DFT results

[r2SCAN meta-GGA] SnEr2Sb2 (P4/nmm): gravimetric O2 uptake in the first step = 4.6 %
[r2SCAN+U] TcVF6 (Fm-3m): mass density = 3.49 g/cm3
[the Bethe-Salpeter equation (on r2SCAN's bands, from HSE06's gap)] CsAlI4 (I-4), gap: HSE06: E_opt (lowest bright exciton, band gap from HSE06) = 3.83 eV
[r2SCANh] AuLiCl2 (P42/mbc): calculated smallest direct gap = 3.05 eV, calculated band-gap energy (incl. SOC) = 2.94 eV, mass density = 5.06 g/cm3, energy above the convex hull of competing phases = 51 meV per atom
[r2SCAN+U] CoSrCl4 (I41/a): enthalpy of formation = -1.9 eV per atom
[r2SCAN with independent particles and HSE06's gap, where absorption reaches 1 per μm] Pb2O3 (R-3c), gap: HSE06, wavelength: 589, thickness: 500 (remark: by direct transitions alone, 0.30 eV above the indirect gap): threshold energy hν for an absorption coefficient of 1 per micron = 3.05 eV
[DFT (PBE)] BiHgCs (P3121): net magnetic moment μ = 0.0 μB per atom
[r2SCAN+U] CoB2O4 (C2/c): enthalpy of formation = -2.3 eV per atom
[HSE06 hybrid DFT] TaCoHg2O6 (R-3): calculated smallest direct gap = 2.80 eV
[HSE06 with spin-orbit coupling] Al2PbS4 (I422): calculated Eg = 2.2 eV
[r2SCAN+rVV10] KMn4AsSe3 (I4mm): highest magnetic moment on any atom = 4.03 μ_B, magnetisation μ0M = 0.00 T, magnitude of the spin polarisation of the Fermi-level density of states = 0.0 %, energy advantage of parallel spin alignment over the best alternative arrangement = -371.9 meV per magnetic atom
[r2SCAN meta-GGA] Ir3Nb2Y (P4/mmm): enthalpy of formation = -0.6 eV per atom
[r2SCAN+rVV10] ReRbN3Cl5 (Immm): average volume per atom = 26 Å^3/atom
[r2SCAN meta-GGA] LuSnGe (Cmcm): bulk modulus B0 = 75 GPa
[r2SCAN meta-GGA] GdAlO3 (Pm-3m): average volume per atom = 10 Å^3/atom [experiment: GdAlO3 (Pnma): volume = 10.38 Å³/atom (295 K, diffraction)]
[r2SCAN meta-GGA] RhCoGe2 (Pmn21): net magnetic moment μ = 0.0 μB per atom
[DFT (PBE)] HfPd3 (P63/mmc): mass density = 12.75 g/cm3, energy above the convex hull of competing phases = 33 meV per atom, cohesive energy = 5.22 eV per atom, density of states at the Fermi level = 0.35 per eV per atom
[r2SCAN meta-GGA] SrB2O4 (P21/c): net magnetic moment μ = 0.0 μB per atom
[HSE06 hybrid DFT] PbTiO3 (P4mm): calculated smallest direct gap = 3.34 eV
[r2SCAN meta-GGA] Au5K3 (P-6m2): enthalpy of formation = -0.3 eV per atom
[PET-MAD, in a cluster expansion on structures that the potential relaxed and DFT didn't] MgAu6Sb (P4/mmm), pair: Au Sb: disordering temperature from a cluster expansion fitted to a machine-learning potential = 871 K, T for full site disorder (MLIP-based CE) = 3408 K, fraction of antisite defects at 1000 K (ML potential cluster expansion) = 43.3 %, ordering energy ΔE_ord (CE trained on ML potential energies) = 29 meV per atom
[r2SCAN+rVV10] PtI3Cl (Cc): energy above the convex hull of competing phases = 23 meV per atom
[DFT (PBE)] YSbO2S (P2/c): mass density = 4.52 g/cm3, energy above the convex hull of competing phases = 4 meV per atom, cohesive energy = 5.34 eV per atom
[r2SCAN+rVV10] MnFeO4H (Pm): net magnetic moment μ = 0.3 μB per atom
[r2SCAN meta-GGA] Co2Fe3 (R-3m): mass density = 8.27 g/cm3, energy above the convex hull of competing phases = 33 meV per atom, cohesive energy = 4.85 eV per atom, density of states at the Fermi level = 0.42 per eV per atom
[r2SCAN+U+rVV10] FeCsI4 (I41/a): calculated Eg = 1.6 eV
[r2SCAN+rVV10] PdCdCs2Cl6 (Fm-3m): average volume per atom = 27 Å^3/atom
[HSE06 hybrid DFT] CsRbPa2S6 (P4/mmm): calculated Eg = 2.1 eV
[r2SCAN meta-GGA] Hf3Ni2Rh3B (P-62m): bulk modulus B0 = 214 GPa
[r2SCAN meta-GGA] Sn2Pt4HfLu (P63/mmc): net magnetic moment μ = 0.0 μB per atom
[r2SCAN meta-GGA] Au2HgO4 (I41/a): elastic shear modulus = 37 GPa, modulus of elasticity = 99 GPa
[HSE06 hybrid DFT] HgSrNa2P2 (Pmc21): calculated smallest direct gap = 0.64 eV